DFT results

formula & symmetry & case & observed & functional & remark & result \\
\hline
Ca5In & C2/m & - & - & PBEsol & - & lowest optical-branch frequency at the BZ center (negative for an imaginary mode) 44.69 cm-1 \\
NbPdSi & #62 & (001) plane strained biaxially by +2%, remaining dimensions unchanged & - & HSE06 & - & calculated bandgap energy 0.00 eV \\
W$_{2}$VSnS$_{8}$ & #44 & under biaxial strain of -0.75% in the (010) plane & - & r²SCAN+rVV10 & - & electronic density of states near the Fermi level (within about 0.4 eV) 0.207 states/eV per atom; electron spin polarization in an energy window around E$_{F}$ 33.69 %; largest on-site spin moment 1.246 μB \\
Mn & P63/mmc & at 10 GPa, started as P63/mmc & - & PBEsol+DMFT & - & maximum dynamically screened moment of a d shell in the paramagnetic state 0.381 μB; highest instantaneous on-site magnetic moment of the d electrons 2.025 μB; mass enhancement factor 1.516 \\
In$_{2}$B$_{4}$N$_{3}$As$_{3}$ & #38 & - & - & rVV10 & - & E$_{f}$ 0.43 eV/atom \\
N & #205 & - & - & rev-vdW-DF2 & - & volume 20.8 Å3/atom \\
MnFe4Pt3 & Pmm2 & - & - & r²SCAN & not the ground state; doubtful: it includes the strain energy of another functional's geometry & E$_{f}$ -0.15 eV/atom \\
YSc$_{4}$InN$_{6}$ & #156 & - & - & rMS-RPBEl & - & electron effective mass 0.36 m₀ \\
V$_{2}$WNb$_{2}$ & #166 & same cell size and shape as V$_{2}$WMn$_{2}$ & - & r²SCAN & - & mean NN distance 2.486 angstrom; average nearest-neighbor distance at the 8-coordinate Nb site 2.543 angstrom \\
LaRuSi$_{2}$ & #63 & - & - & SevenNet-l3i5 (machine-learned potential) & - & K$_{0}$ 101 GPa \\
Sc$_{2}$In$_{3}$YN$_{6}$ & #156 & - & - & r²SCAN & - & electron effective mass 0.57 m₀ \\
Ti$_{4}$AlN$_{3}$ & #194 & - & volume 11.33 Å³/atom (diffraction) & HISS & - & volume 11.0 Å3/atom \\